First-principles data

[SevenNet-l3i5+D3(BJ) (machine-learned potential)] SnSiO4 [P21]: average volume per atom = 14.3 Å^3/atom
[SevenNet-0 (machine-learned potential)] Ti3SrBa2O9 [Cmmm, #65]: average volume per atom = 12.9 Å^3/atom
[PBE] α-MnS [Fm-3m, #225] (remark: not the ground state): average volume per atom = 16.5 Å^3/atom [measured: volume = 17.82 Å³/atom (diffraction)]
[PBEsol] γ'-MoC [P63/mmc, #194]: average volume per atom = 10.2 Å^3/atom
[PBEsol] NaLiMn4S8 [F-43m], -0.5% biaxial strain in the (110) plane: average volume per atom = 17.3 Å^3/atom
[PBEsol] Hf4S5TeSe2 [Cm]: average volume per atom = 23.8 Å^3/atom
[r²SCAN] ordered W0.5Mo0.5N [P63/mmc, #194]: average volume per atom = 10.0 Å^3/atom
[r²SCAN] YInN2 [P4/mmm], -2% biaxial strain in the (001) plane: average volume per atom = 13.4 Å^3/atom
[optB88-vdW] MoSi2-type Zr2Pd [I4/mmm]: average volume per atom = 20.3 Å^3/atom [measured: volume = 19.87 Å³/atom (diffraction)]
[MACE-MPA-0 (machine-learned potential)] Ti2SrSnO6 [Fm-3m, #225]: average volume per atom = 12.3 Å^3/atom
[PW91] NbTe4 [P4/mcc, #124]: average volume per atom = 30.1 Å^3/atom [measured: volume = 27.67 Å³/atom (diffraction)]
[PET-MAD-S 1.6 (machine-learned potential)] Ge3Si [C2/m]: average volume per atom = 22.1 Å^3/atom
[PET-OMat-S (machine-learned potential)] HgSnS2 [P-4m2, #115]: average volume per atom = 30.7 Å^3/atom
[LDA] VS2 [P-3m1, #164]: average volume per atom = 15.4 Å^3/atom
[LDA] ZrTaSiGe [Pmm2]: average volume per atom = 16.7 Å^3/atom
[CHGNet 0.3.0 (machine-learned potential)] ordered InP0.75As0.25 [R3m, #160]: average volume per atom = 27.2 Å^3/atom
[PET-OMat-S (machine-learned potential)] IrMg3 [P63/mmc, #194]: average volume per atom = 18.8 Å^3/atom [measured: volume = 18.43 Å³/atom (diffraction)]
[MACE-MPA-0+D3(BJ) (machine-learned potential)] ordered Ba0.5Sr0.5Hf0.5Ti0.5O3 [P4/mmm, #123]: average volume per atom = 13.4 Å^3/atom
[PBE] Al4As2NSb [Pm, #6]: average volume per atom = 20.7 Å^3/atom
[PBEsol] Tl3SbS3 [R3m]: average volume per atom = 26.7 Å^3/atom
[PBE+U] NiCdCuF6 [P-31c, #163]: average volume per atom = 13.1 Å^3/atom
[PET-OMat-S (machine-learned potential)] FeMoAs2 [Pmn21]: average volume per atom = 15.5 Å^3/atom
[PBEsol] NiTiGeSi [Pm, #6]: average volume per atom = 14.0 Å^3/atom
[PBEsol] NbAs2 [C2/m, #12], started as C2/m: average volume per atom = 17.7 Å^3/atom [measured: volume = 18.01 Å³/atom (295 K, diffraction)]
[PET-OMat-S (machine-learned potential)] ferrite (Fe), +1% biaxial strain in the (001) plane: average volume per atom = 11.5 Å^3/atom [measured: unstrained Fe (Im-3m): volume = 11.78 Å³/atom (diffraction)]
[MACE-MPA-0 (machine-learned potential)] Cd3In2SiO8 [Cm]: average volume per atom = 13.6 Å^3/atom
[AM05] Bi2O2Se [I4/mmm, #139]: average volume per atom = 18.9 Å^3/atom [measured: volume = 18.49 Å³/atom (diffraction)]
[LDA] ordered Hf0.25Zr0.5Ti0.25O2 [Pm, #6], +0.5% uniaxial strain along [001]: average volume per atom = 19.4 Å^3/atom
[LDA] SiGe [P3m1]: average volume per atom = 21.1 Å^3/atom
[MACE-MPA-0 (machine-learned potential)] hcp Mg [P63/mmc]: average volume per atom = 22.8 Å^3/atom [measured: volume = 23.79 Å³/atom (diffraction)]
[LDA] wurtzite GaP [P63mc], +2% biaxial strain in the (10-10) plane: average volume per atom = 20.6 Å^3/atom [measured: unstrained GaP (F-43m): volume = 20.24 Å³/atom (diffraction)]
[PBE+D3(BJ)] ordered In0.5Ga0.5Te [P-6m2, #187]: average volume per atom = 32.5 Å^3/atom